Computed values

Crystal & Space group & System & Method & Total magnetic moment per atom [μB per atom] & observed \\
\hline
MnBi$_2$S$_2$Te$_2$ & - & ultrathin sheet & PW91 & 0.71 & - \\
indium nickel hafnium fluoride InNiHfF$_7$ & Cmcm & - & PBE+U & 0.20 & - \\
calcium magnesium iron oxide Ca$_2$Mg$_2$Fe$_9$O$_{17}$ & P1 & - & PBE+U & 0.47 & - \\
FeNiF4 & Cmmm & - & optB88-vdW & 0.39 & - \\
VNBr & - & ultrathin sheet, on the lattice of NbNBr & RPBE & 0.33 & - \\
vanadium tungsten oxide VWO$_5$ & Pmn2$_1$ & -2.4% biaxial strain in the (001) plane & DFT-PBEsol & 0.10 & - \\
copper aluminum chromium sulfide CuAlCr$_4$S$_8$ & F-43m & - & TASK & 0.86 & - \\
chromium nickel arsenide CrNiAs & P-62m & -1.2% biaxial strain in the (0001) plane & DFT-PBEsol & 0.92 & CrNiAs (P-62m): net moment 0.37 μB/atom (at 4.2 K, from magnetisation, by an Arrott plot, on a polycrystal) \\